Calculated properties

Calculations on ZnGePAs (Cc, No. 9) with PBEsol yield a calculated band gap of 0.76 eV. With HSE06, we obtain for a (0001)-oriented film of Mo₂VTi₂ (about 14 Å thick, orientation given in the ordered crystal's axes, with scandium in place of the outermost titanium) a calculated band gap of 0.00 eV. With HSE06, we obtain for the (010) surface of IrSbP (P21/c) (12.3 Å film) a calculated band gap of 0.51 eV. With HSE06, we obtain for the Zn₂Pd₆B (111) surface (Fm-3m, No. 225) (13.7 Å slab) a calculated band gap of 0.00 eV. With r2SCAN+D3(BJ), we obtain for the (110) surface of Zr3GeO (Cmcm) (13.4 Å film) a calculated band gap of 0.00 eV. Calculations on WZr₂Si₂ (P4/mbm, No. 127) with HSE03 yield a calculated band gap of 0.00 eV. With HISS, we obtain for the Sn₂Ni (010) surface (Pnma, No. 62) (4.0 Å slab) a calculated band gap of 0.00 eV. Calculations on a (10-11) film of Cr8Ru5 (about 8 Å thick, with Mo for the outermost Cr) with HSE06 yield a calculated band gap of 0.00 eV. Calculations on the Hf₂MgC (11-20) surface (R3m, No. 160) (9.8 Å slab) with HISS yield a calculated band gap of 0.00 eV. Calculations on the (010) surface of Ba3MoO6 (C2/m) (9.1 Å film) with HSE06 (remark: doubtful: the cells may differ in a second way, such as a distortion that only some of them made, so their differences needn't come from the stated change) yield a calculated band gap of 2.98 eV. Calculations on the ULiN₂ (001) surface (I4₁/amd, No. 141) (5.5 Å slab) with HSE06 (remark: doubtful) yield a calculated band gap of 1.73 eV. Calculations on the CoWGe (10-10) surface (P-62m, No. 189) (5.2 Å slab) with HSE12s yield a calculated band gap of 0.00 eV. With HSE06, we obtain for the InRhLa (10-10) surface (P-62m, No. 189) (19.6 Å slab) a calculated band gap of 0.00 eV. With HSE06+D3(BJ), we obtain for an ultrathin sheet of HfSTe (P3m1, No. 156) (2-layer) a calculated band gap of 0.42 eV. Calculations on the (11-20) surface of In4NP3 (P3m1) (6.0 Å film) with HSE06 yield a calculated band gap of 1.64 eV. With DD-RSH-CAM, we obtain for Sn₂SiGeN₄ (Cm, No. 8) a calculated band gap of 1.38 eV. Calculations on a (100) film of NiHfAs2 (about 10 Å thick (on the ordered crystal's own axes), with Bi for the outermost As) with PBEsol yield a calculated band gap of 0.00 eV. With HSE06, we obtain for Ba2AgO2F (R-3m) a calculated band gap of 4.08 eV. With PBEsol, we obtain for CuCo₄Ru₃ (Cm, No. 8) a calculated band gap of 0.00 eV. Calculations on the Ag₄HfSc (110) surface (P4/mmm, No. 123) (9.9 Å slab) with HSE06 yield a calculated band gap of 0.00 eV. Calculations on the (100) surface of YPd2Si (Pnma) (3.6 Å film) with HSE06 yield a calculated band gap of 0.00 eV. In experiments on Ru (P63/mmc), the band gap is 0 eV (a metal, no gap). Calculations on hcp ruthenium (P6₃/mmc, No. 194) with HSEsol yield a calculated band gap of 0.00 eV. With GW (G0W0@r2SCAN), we obtain for an ultrathin sheet of InScS₃ (P2₁/m, No. 11) (number of layers: 1) a calculated band gap of 4.01 eV. Calculations on the Pd₂B (110) surface (Pnnm, No. 58) (10.4 Å slab) with HSE06 yield a calculated band gap of 0.00 eV.